{"formula": "Al2Li3", "sg": "R-3m, no. 166", "xc": "r2SCAN", "minimum plasma energy over polarizations [eV]": 5.23, "integrated solar absorptance A_sol of an optically flat surface [%]": 44, "localized surface plasmon resonance quality factor −ε_1/ε_2 at 633 nm": 0.00, "optical reflectivity at a wavelength of 633 nm [%]": 49, "difference in %R between polarizations (λ = 633 nm) [points]": 14, "ratio of the two largest principal plasma energies (smaller/larger)": 1}
{"formula": "LuHI2", "sg": "R3m, no. 160", "case": "temperature: 300, carriers: holes, doping: 19", "xc": "r2SCAN", "μ_h (AMSET, 300 K, second-best axis) [cm² V⁻¹ s⁻¹]": 12, "polar optical phonon (POP) fraction of intrinsic hole scattering at 300 K [%]": 93, "AMSET-calculated mobility at 300 K for a hole concentration of 10¹⁹ cm⁻³ [cm² V⁻¹ s⁻¹]": 19, "σ (p = 10¹⁹ cm⁻³, 300 K, AMSET) [S/cm]": 31, "deformation potential E_def of the valence band [eV]": 1.5, "ε_∞ (AMSET input)": 5.2}
{"formula": "LiSbTe2", "sg": "R-3m, no. 166", "xc": "r2SCAN", "formation energy [eV per atom]": -0.50}
{"formula": "SnCuNiZr", "sg": "F-43m, no. 216", "xc": "r2SCAN", "net magnetization [μB per atom]": 0.00}
{"formula": "Ca3B2N3", "sg": "Cmmm", "xc": "r2SCAN", "mean atomic volume [Å³ per atom]": 13.6}
{"formula": "Fe3Ni2B4", "sg": "Immm", "xc": "r2SCAN", "mean atomic volume [Å³ per atom]": 8.7}
{"formula": "Tm4IrHg3", "sg": "P4/mmm", "xc": "r2SCAN", "remark": "4f moments left out", "net magnetization [μB per atom]": 0.00}
{"formula": "BaHI", "sg": "P4/nmm, no. 129", "xc": "HSE06", "calculated E_g (direct) [eV]": 3.66}
{"formula": "ThB2", "sg": "P6/mmm, no. 191", "xc": "r2SCAN, from the optical spectrum", "Drude plasma energy ħω_p [eV]": 4.51}
{"formula": "Sr4As2O", "sg": "I4/mmm, no. 139", "xc": "r2SCAN", "electron band mass [m_e]": 0.31}
{"formula": "CdNaP", "sg": "P63/mmc, no. 194", "xc": "r2SCAN+rVV10", "density ρ [g/cm3]": 4.21, "cohesive energy E_c [eV per atom]": 2.38}
{"formula": "LiMgCd", "sg": "P3m1", "xc": "r2SCAN", "density ρ [g/cm3]": 4.08, "ΔE vs. competing phases [meV/atom]": 40, "cohesive energy E_c [eV per atom]": 1.62, "total density of states (TDOS) at E_F [per eV per atom]": 0.30}
{"formula": "CuRhSrGe2", "sg": "I-4m2, no. 119", "xc": "PBEsol", "formation energy [eV per atom]": -0.53}
{"formula": "Bi2SeBr", "sg": "R-3m, no. 166", "xc": "r2SCAN+rVV10", "formation energy [eV per atom]": -0.45}
{"formula": "TaO2F", "sg": "Pmma, no. 51", "xc": "r2SCAN+rVV10", "calculated E_gap [eV]": 3.27, "experimental value": "TaO2F (perovskite-type with empty A site, Pm-3m): band gap 4.1 eV (powder, diffuse reflectance)"}
{"formula": "BaH5SB", "sg": "Cm, no. 8", "xc": "r2SCAN", "net magnetization [μB per atom]": 0.00}
{"formula": "In2Au3", "sg": "P-3m1, no. 164", "xc": "r2SCAN+rVV10", "density ρ [g/cm3]": 13.10, "ΔE vs. competing phases [meV/atom]": 17, "cohesive energy E_c [eV per atom]": 3.55, "total density of states (TDOS) at E_F [per eV per atom]": 0.25}
{"formula": "AlYbLiF6", "sg": "P-31c, no. 163", "xc": "Boltzmann equation in r2SCAN", "fraction of the phonon thermal conductivity carried by interband tunneling at 300 K (r2SCAN BTE) [%]": 12, "Tr(κ_L)/3 at 300 K from DFT (r2SCAN) and the Boltzmann transport equation [W/(m·K)]": 2.71}
{"formula": "MgPdAg2", "sg": "P4/mmm", "xc": "r2SCAN", "density ρ [g/cm3]": 8.75, "ΔE vs. competing phases [meV/atom]": 41, "cohesive energy E_c [eV per atom]": 3.21, "total density of states (TDOS) at E_F [per eV per atom]": 0.24}
{"formula": "Bi5PbAg2Rb8", "sg": "P1, no. 1", "xc": "r2SCAN+rVV10", "formation energy [eV per atom]": -0.39}
{"formula": "HgLi2", "sg": "P6/mmm, no. 191", "xc": "r2SCAN, from the optical spectrum", "Drude plasma energy ħω_p [eV]": 7.14}
{"formula": "Mo2BaN4", "sg": "P6322, no. 182", "case": "wavelength: 555, thickness: 200", "xc": "PBEsol", "minimum plasma energy over polarizations [eV]": 1.53, "ratio of the two largest principal plasma energies (smaller/larger)": 1, "optical reflectivity at a wavelength of 555 nm [%]": 17, "localized surface plasmon resonance quality factor −ε_1/ε_2 at 555 nm": 0.00, "lightness L*": 53, "colour coordinate a*": 21}
{"formula": "BNTe", "sg": "P321", "xc": "r2SCAN with independent particles and r2SCAN's gap, where absorption reaches 1 per μm", "remark": "by direct transitions alone, 0.38 eV above the indirect gap", "photon energy at which the absorption coefficient reaches 1 μm⁻¹ [eV]": 1.01}
{"formula": "BaMo3S3", "sg": "P63/m", "xc": "r2SCAN", "formation energy [eV per atom]": -1.08}